Simulation summary

* Ge<sub>0.938</sub>Pd<sub>0.062</sub>S (space group Pnma), randomly substituted solid solution: r2SCAN+rVV10 (remark: The cell didn't keep the structure that is given, since its layers have bonded to each other (one Pd-S contact between them has closed from 3.23 to 2.46 Å), so its values are those of a distorted form) formation energy -0.26 eV/atom
* FeB-type LaSi (space group Pnma): r²SCAN formation energy -0.80 eV/atom; vs observed: formation enthalpy = -130 kJ/mol (298 K)
* K<sub>3</sub>Sc<sub>2</sub>NpSe<sub>6</sub> (space group C2/m): r2SCAN+rVV10 formation energy -1.85 eV/atom
* Cs2US2Cl2 (space group I4/mmm): r2SCAN+rVV10 formation energy -2.06 eV/atom
* CdSb (space group Pbca): vdW-DF-cx formation energy 0.00 eV/atom; vs observed: formation enthalpy = -14.4 kJ/mol (298 K)
* Na<sub>3</sub>Co<sub>2</sub>PdO<sub>6</sub> (space group C2): r2SCAN+U formation energy -1.39 eV/atom
* delafossite CuFeO<sub>2</sub> (space group R-3m): HSE06 formation energy -1.28 eV/atom; vs observed: formation enthalpy = -512.9 kJ/mol (298 K, Kubaschewski's thermochemical tables)
* Rb<sub>3</sub>Ge<sub>2</sub>H<sub>4</sub> (space group C2/c): r2SCAN+rVV10 formation energy -0.15 eV/atom